Simulation summary

Cs2KCuF6 (Fm-3m); LDA; V/N 16.4 Å³/atom
Hf<sub>3</sub>VC<sub>4</sub> (#221); LDA; V/N 11.2 Å³/atom
Ba2HfTiRh2Sb4 (C222); LDA; V/N 25.0 Å³/atom
Ti3Mo3Ge2Si (P-62m); r²SCAN; V/N 15.4 Å³/atom
TiPdGe (P-62m), +0.5% uniaxial strain along [11-20]; r²SCAN; V/N 15.6 Å³/atom; vs expt.: unstrained TiPdGe (P-62m): volume 15.52 Å³/atom (293 K, diffraction)
PbSiO4 (I-4); SevenNet-0 (machine-learned potential); V/N 19.8 Å³/atom
Ga<sub>2</sub>O<sub>3</sub> (#148), 9 GPa; r²SCAN; V/N 9.7 Å³/atom; vs expt.: Ga2O3 (C2/m) at ambient pressure: volume 10.44 Å³/atom (273 K, diffraction)
SrMg<sub>2</sub>Ti<sub>2</sub>O<sub>7</sub> (#44), 4 GPa; r2SCAN+rVV10; V/N 10.7 Å³/atom
CsNaLi<sub>2</sub>Sn<sub>2</sub>S<sub>4</sub> (#8); r²SCAN; V/N 27.6 Å³/atom
Sc<sub>3</sub>PdNi<sub>2</sub> (#123); rev-vdW-DF2; V/N 16.3 Å³/atom
Pt<sub>3</sub>CuAl<sub>2</sub> (#156), under biaxial strain of +3.6% in the (0001) plane; HSE; V/N 15.3 Å³/atom
CaAu<sub>2</sub>AgZn<sub>2</sub> (#164), under biaxial strain of -3% in the (0001) plane; MACE-MPA-0 (machine-learned potential); V/N 19.5 Å³/atom
BiSBr (#11); HSE06+D3; V/N 31.1 Å³/atom; vs expt.: BiSBr (Pnma): volume 26.00 Å³/atom (diffraction)
Zr<sub>2</sub>MoN (#71); PET-MAD-S 1.6 (machine-learned potential); V/N 16.4 Å³/atom
Cd<sub>2</sub>AlPN<sub>4</sub> (#31); r²SCAN; V/N 12.1 Å³/atom
CsI<sub>2</sub> (#12); LDA; V/N 48.3 Å³/atom